Calculated properties

| compound | space group | system | measured | theory | volume [Å³ per atom] |
|---|---|---|---|---|---|
| In₂PAs | #6 | +1.5% isotropic strain within the (100) plane | - | PET-OMAD-S (machine-learned potential) | 27.3 |
| SrPbH2O2ClBr | P3m1 | -0.8% uniaxial strain along [11-20] | - | CHGNet 0.3.0 (machine-learned potential) | 20.0 |
| Be₈HfNb₃ | #69 | - | - | DFT-r2SCAN | 11.9 |
| Sc₆NiPt₃Cu₆ | #174 | - | - | DFT-r2SCAN | 16.8 |
| PdAgGa₂ | #123 | - | - | r2SCAN+SOC | 15.7 |
| InGaP₂ | #156 | +0.75% isotropic strain within the (0001) plane | - | DFT-r2SCAN | 23.2 |
| Sr₂ZnSb₂ | #36 | - | - | vdW-DF-cx | 31.5 |
| C₆H₁₃ClN₂ | #36 | at 1 GPa | C6H13ClN2 (Cmc21) at ambient pressure: volume = 8.63 Å³/atom (295 K, diffraction) | r2SCAN+D4 | 7.5 |